First-principles data

According to vdW-DF, a nanosheet of ordered Zn<sub>0.5</sub>Cd<sub>0.5</sub>Cl<sub>2</sub> has an ionization energy of 7.98 eV.
At the DFT-PBEsol level, Ba<sub>2</sub>PrSbO<sub>6</sub> in Fm-3m shows a magnetic moment of 0.20 μB per atom.
According to DFT-r2SCAN, MoVS<sub>3</sub>Se in P3m1 ((0001) biaxial strain, ε = -3.6%) has a D(E) averaged from about 0.2 eV below to about 0.2 eV above E<sub>F</sub> of 0.166 states/eV per atom, a spin polarisation near the Fermi level of -40.49 % and a max. atomic spin moment m<sub>s</sub> of 0.870 Bohr magnetons.
At the DFT-PBE level, HfVSi<sub>4</sub> in Amm2 (10 GPa) shows a D(E) averaged from about 0.2 eV below to about 0.2 eV above E<sub>F</sub> of 0.550 states/eV per atom.
According to DFT (LDA), CdI2-type hafnium disulfide has a calculated band gap of 0.67 eV. As measured, HfS2 (P-3m1) has a band gap of 1.96 eV (indirect).
According to DFT-PBEsol, Gd2SiMoO8 in I-4 has a max. atomic spin moment m<sub>s</sub> of 6.787 Bohr magnetons.
At the PET-OMat-S (machine-learned potential) level, B1 lanthanum phosphide ((001) biaxial strain, ε = +1.2%) shows an elastic strain energy of 4.016 meV per atom and an average in-plane stress (tensile positive) of 1.903 GPa.
According to DFT-PBEsol, Sr<sub>3</sub>HfTiO<sub>7</sub> in I4mm has a hole effective mass m<sub>h</sub>* harmonically averaged over directions of 1.385 m0.
At the GFN1-xTB (tight binding) level, ordered MoS<sub>0.5</sub>Se<sub>1.5</sub> in P3m1 (remark: doubtful: it relaxed to a cell whose proportions differ from the given one's by over 8%) shows a cell volume per atom of 19.6 Å^3/atom.
According to AM05, TaWTiN<sub>3</sub> in P-62c has a calculated band gap of 0.00 eV.
According to DFT (LDA), NbPt<sub>2</sub>S<sub>2</sub>Te<sub>4</sub> in P3m1 (+2% (0001) biaxial strain, out-of-plane dimension fixed) has a D(E) averaged from about 0.2 eV below to about 0.2 eV above E<sub>F</sub> of 0.610 states/eV per atom.
At the DFT-HSE06 level, a nanosheet of ScSbSeTe<sub>2</sub> (remark: doubtful) shows an ionization energy of 6.23 eV.
At the PW91 level, NaSn<sub>2</sub> in Fmmm (remark: doubtful: it includes the strain energy of another functional's geometry) shows an energy per atom referenced to the I4/mmm structure of 8.56 meV per atom.
At the DFT-PBEsol level, ScPb2NbO6 in Pmm2 (remark: doubtful) shows an effective mass of electrons of 0.90 m0.
According to DFT-PBE, ordered Zr<sub>0.75</sub>Hf<sub>0.25</sub>O<sub>2</sub> in I-42m has a calculated band gap of 4.13 eV.
At the HSE06@PBE level, InGa3O6 in R-3 (R-3 order with 12% unlike pairs) shows a calculated band gap of 3.75 eV. Experimentally, (In0.25Ga0.75)2O3 (alloy) has a band gap of 4.55 eV (film).
At the DFT-PBEsol level, LuScTa<sub>2</sub>O<sub>8</sub> in P2 shows an effective mass of electrons of 1.70 m0.
According to MACE-MPA-0 (machine-learned potential), AlB<sub>2</sub>P<sub>2</sub>Sb in P3m1 (constrained to the AlB<sub>2</sub>P<sub>2</sub>As lattice) has an elastic stiffness c44 of 31.35 GPa, a ν<sub>H</sub> of 0.408, a longitudinal wave velocity of the polycrystalline aggregate of 7.183 km/s, a shear sound speed (polycrystalline) of 2.826 km/s and a Debye temperature Θ<sub>D</sub> from the average sound velocity of 386.2 K.
According to DFT-PBE, ordered Ge<sub>1.5</sub>Si<sub>1.5</sub>N<sub>4</sub> in P-6 (+2% uniaxial strain parallel to [0001]) has a calculated minimum direct band gap of 2.828 eV.
At the MS2 level, ordered Hf<sub>0.25</sub>Ti<sub>0.25</sub>Zr<sub>0.5</sub>O<sub>2</sub> in P-1 ((001) biaxial strain, ε = +1.5%) shows a calculated minimum direct band gap of 2.785 eV.
At the SevenNet-0 (machine-learned potential) level, M'-type yttrium tantalate shows a cell volume per atom of 12.7 Å^3/atom. Measurements on YTaO4 (P2/c) find a volume of 12.22 Å³/atom (diffraction).
At the DFT-PBEsol level, Fe<sub>2</sub>AsCl in P-6m2 shows a magnetic moment of 0.92 μB per atom.
At the mBJ level, ordered Cs<sub>0.5</sub>K<sub>0.5</sub>F in R-3m shows an effective mass of electrons of 0.84 m0.
According to SevenNet-0 (machine-learned potential), InAlTe<sub>3</sub> in P6<sub>3</sub>/mmc has a bulk modulus K of 41 GPa.